Task: estimate the DFT-r2SCAN result for Ge32O (C2, no. 5) (ISPIN = 1).
Answer: volume 23 Å³/atom

Task: estimate the DFT-r2SCAN result for Sc3Zn2Al (Cmmm, no. 65).
Answer: volume 19 Å³/atom

Q: What does r2SCAN+rVV10 give for KAsSe2 (Cc, no. 9)?
A: The volume is 30 Å³/atom.
Experimentally, KAsSe2 (P1) has a volume of 30.79 Å³/atom (diffraction).

Task: estimate the r2SCANh result for BiCu16In8Al7Se16S16 (P1, no. 1).
Answer: volume 22 Å³/atom

Q: What does DFT-r2SCAN give for Y3Hf5N8 (R-3m, no. 166)?
A: The volume is 13 Å³/atom.

Q: What does DFT-HSE06 give for MgNb2O6 (P21/c)?
A: The volume is 11 Å³/atom.
In experiments on MgNb2O6 (Pbcn), the volume is 11.31 Å³/atom (diffraction).

Task: estimate the DFT-r2SCAN result for La8Ga2Ti2O19 (Pm, no. 6).
Answer: volume 16 Å³/atom

Task: estimate the r2SCAN+rVV10 result for Ga2TeS5 (P1).
Answer: volume 25 Å³/atom

Q: What does DFT-r2SCAN give for Ca3LaP3 (P213)?
A: The volume is 25 Å³/atom.

Q: What does DFT-r2SCAN give for Sc2MgHg (Fm-3m, no. 225)?
A: The volume is 22 Å³/atom.

Q: What does r2SCAN+rVV10 give for KNa5P2 (Immm)?
A: The volume is 29 Å³/atom.

Q: What does DFT-r2SCAN give for Ac7Rh5 (C2/m, no. 12)?
A: The volume is 31 Å³/atom.

Q: What does DFT-r2SCAN give for TlIn7(AsF6)8 (R-3)?
A: The volume is 15 Å³/atom.

Task: estimate the r2SCAN+U result for chromium uranate (Pbcn, no. 60).
Answer: volume 12 Å³/atom
Experiment gives it a volume of 12.09 Å³/atom (diffraction).

Q: What does r2SCAN+rVV10 give for ZnInGeAs3 (I-42d, no. 122)?
A: The volume is 24 Å³/atom.

Q: What does DFT-r2SCAN give for Ti3NbO (Pm-3m)?
A: The volume is 14 Å³/atom.

Task: estimate the r2SCAN+rVV10 result for Ag2GaBSe4 (P1) (no spin).
Answer: volume 21 Å³/atom

Task: estimate the DFT-HSE06 result for Sr2Ac2O5 (Cmce, no. 64).
Answer: volume 17 Å³/atom

Task: estimate the DFT-r2SCAN result for Ti2CrB6 (P6/mmm).
Answer: volume 8 Å³/atom

Q: What does DFT-HSE06 give for Ba2La4CuPtO10 (Cmmm)?
A: The volume is 15 Å³/atom.

Task: estimate the r2SCAN+rVV10 result for carbon dioxide (P4_2/mnm, no. 136).
Answer: volume 13 Å³/atom
In experiments on CO2 (Pa-3), the volume is 14.82 Å³/atom (150 K, diffraction).

Q: What does DFT-r2SCAN give for hexagonal osmium monoboride?
A: The volume is 10 Å³/atom.

Task: estimate the DFT-r2SCAN result for Ca3In2Ge3 (Pnma, no. 62).
Answer: volume 25 Å³/atom

Task: estimate the DFT-r2SCAN result for Mn2Ni5Si (Pbam, no. 55).
Answer: volume 11 Å³/atom